hexagonal CsV$_3$O$_6$(SeO$_3$)$_2$ [P6$_3$] | r2SCAN | bulk modulus K 40 GPa
monoclinic SrAlTaO$_5$ [C2/c] | r2SCAN | bulk modulus K 129 GPa
rhombohedral Ni$_2$AuSn$_2$Sb$_2$ [R$\bar{3}$m] | r2SCAN | bulk modulus K 98 GPa
triclinic Hf$_2$ON$_2$ [P1] | r2SCAN | bulk modulus K 225 GPa
cristobalite-type boron orthophosphate | r2SCAN | bulk modulus K 64 GPa; vs lab value: bulk modulus = 56 GPa (powder, high-pressure X-ray diffraction)
trigonal HfNi$_2$P$_2$ [P$\bar{3}$m1] | r2SCAN | bulk modulus K 174 GPa
Ruddlesden–Popper K$_2$SrTa$_2$O$_7$ | r2SCAN | bulk modulus K 111 GPa
orthorhombic BaAg$_2$Cl$_6$ [Immm] | r2SCAN+rVV10 | bulk modulus K 40 GPa
trigonal LiYbCu$_2$P$_2$ [P$\bar{3}$m1] | r2SCAN | bulk modulus K 92 GPa
monoclinic potassium pyruvate [P2$_1$/c] | r2SCAN+rVV10 | bulk modulus K 17 GPa
rhombohedral SrZrAs$_2$ [R$\bar{3}$m] | r2SCAN+rVV10 | bulk modulus K 75 GPa
tetragonal Ta$_3$In [P4/mmm] | r2SCAN | bulk modulus K 170 GPa
rhombohedral sodium yttrium sulfide [R$\bar{3}$m] | r2SCAN | bulk modulus K 49 GPa
rhombohedral Rb$_2$CaP$_2$O$_6$ [R$\bar{3}$m] | r2SCAN | bulk modulus K 71 GPa
tetragonal ordered Ba$_{0.75}$Sr$_{0.25}$Zn [P4/mmm] | r2SCAN | bulk modulus K 24 GPa
tetragonal Tm$_2$Pd$_2$In [P4/mbm] | r2SCAN | bulk modulus K 99 GPa
VW3Cr2 [P4/mmm] | r2SCAN | bulk modulus K 286 GPa
orthorhombic copper silver sulfide [Cmcm] | r2SCAN | bulk modulus K 51 GPa
monoclinic SrCaRu [C2/m] | r2SCAN+rVV10 | bulk modulus K 27 GPa
YbMn4Al8 [I4/mmm] | r2SCAN | bulk modulus K 89 GPa
tetragonal SrGaAlS$_4$ [P4/nbm] | r2SCAN | bulk modulus K 39 GPa
hexagonal Ti$_3$Ir$_2$Sn$_3$ [P$\bar{6}$2m] | r2SCAN | bulk modulus K 149 GPa
Fe3UB2 [P6/mmm] | r2SCAN | bulk modulus K 194 GPa
hexagonal Ba$_2$Zn$_6$Si$_3$ [P$\bar{6}$2m] | r2SCAN | bulk modulus K 58 GPa